Task: estimate the rev-vdW-DF2 result for Zn$_2$NaRbP$_2$ (Pmma).
Answer: net magnetic moment 0.00 μB/atom

Q: What does r²SCAN give for Ag$_2$KAs (I4/mmm)?
A: The net magnetic moment is 0.00 μB/atom.

In experiments on Ba2MgReO6 (Fm-3m), the saturation moment per atom is 0.0307 μB (2 K, magnetometry at 7 T along the easy [110] axis).
Q: What does r²SCAN give for Ba2MgReO6 (Fm-3m)?
A: The net magnetic moment is 0.10 μB/atom.

Task: estimate the r²SCAN result for Pd$_4$Ca$_3$Ge$_4$ (I$\bar{4}$3m).
Answer: net magnetic moment 0.00 μB/atom

Task: estimate the r²SCAN result for Bi$_2$YLi$_3$Se$_2$S$_4$ (P$\bar{3}$m1).
Answer: net magnetic moment 0.00 μB/atom

Q: What does r2SCAN+rVV10 give for Bi$_2$PbTl$_2$O$_6$ (P$\bar{3}$)?
A: The net magnetic moment is 0.00 μB/atom.

Task: estimate the r2SCAN+rVV10 result for KLi2F3 (P-62m).
Answer: net magnetic moment 0.00 μB/atom

Q: What does HSE06+D3 give for AlInS$_3$ (Cc)?
A: The net magnetic moment is 0.00 μB/atom.

Task: estimate the r²SCAN result for BePd$_7$ (R32).
Answer: net magnetic moment 0.00 μB/atom

Task: estimate the GGA-PBE result for cesium osmiamate (CsOsO$_3$N) (C2/m).
Answer: net magnetic moment 0.00 μB/atom

Task: estimate the r²SCAN result for MgAl2 (I4/mmm).
Answer: net magnetic moment 0.00 μB/atom

Task: estimate the r²SCAN result for Zn$_3$Cd$_{12}$Hg$_2$La$_2$ (C2/m).
Answer: net magnetic moment 0.00 μB/atom

Q: What does GGA-PBE give for Zr$_2$ScON$_2$ (I4/mmm)?
A: The net magnetic moment is 0.00 μB/atom.

Q: What does r²SCAN give for RhRuLi$_4$Si$_3$ (Imm2)?
A: The net magnetic moment is 0.00 μB/atom.

Task: estimate the r2SCAN+U result for Co$_5$Li$_3$O$_{10}$ (C2/m).
Answer: net magnetic moment 0.00 μB/atom

Q: What does GGA-PBE give for Ca3Al4Si2 (P-3m1)?
A: The net magnetic moment is 0.00 μB/atom.

Task: estimate the r²SCAN result for TaScO$_3$F$_2$ (Pba2).
Answer: net magnetic moment 0.00 μB/atom

Task: estimate the r²SCAN result for magnesium antimonate (MgSb$_2$O$_6$) (P$\bar{3}$1m).
Answer: net magnetic moment 0.00 μB/atom

Q: What does r²SCAN give for K4Ba5W7O28 (P-4)?
A: The net magnetic moment is 0.00 μB/atom.

Task: estimate the r2SCAN+rVV10 result for Mg3ZnTe (R3m).
Answer: net magnetic moment 0.00 μB/atom

Q: What does r²SCAN give for In$_9$Pd$_2$Rh$_5$La (Amm2)?
A: The net magnetic moment is 0.00 μB/atom.

Task: estimate the r²SCAN result for ReTcZn (I4mm).
Answer: net magnetic moment 0.00 μB/atom

Q: What does r²SCAN give for NaZn2ReN4 (P-1)?
A: The net magnetic moment is 0.00 μB/atom.

Q: What does r2SCAN+rVV10 give for Rh$_3$YSi$_2$ (Imma)?
A: The net magnetic moment is 0.00 μB/atom.

Task: estimate the r²SCAN result for CsHgSb (P63/mmc).
Answer: net magnetic moment 0.00 μB/atom

Task: estimate the r²SCAN result for HgCaGe (P6$_3$/mmc).
Answer: net magnetic moment 0.00 μB/atom

Task: estimate the r²SCAN result for TaTiH$_4$ (P4/mmm).
Answer: net magnetic moment 0.00 μB/atom

Q: What does r2SCAN+rVV10 give for Cs4RbAu2Cl3 (P2/m)?
A: The net magnetic moment is 0.00 μB/atom.

Q: What does GGA-PBEsol give for BeNiBaP$_2$ (I$\bar{4}$m2)?
A: The net magnetic moment is 0.00 μB/atom.

Q: What does r2SCAN+rVV10 give for PbSrNa$_2$ (P6$_3$/mmc)?
A: The net magnetic moment is 0.00 μB/atom.

Q: What does GGA-PBEsol give for AlBa (Cmcm)?
A: The net magnetic moment is 0.00 μB/atom.

Q: What does r²SCAN give for La4BiO4(SO4)(OH)S2 (Pm)?
A: The net magnetic moment is 0.00 μB/atom.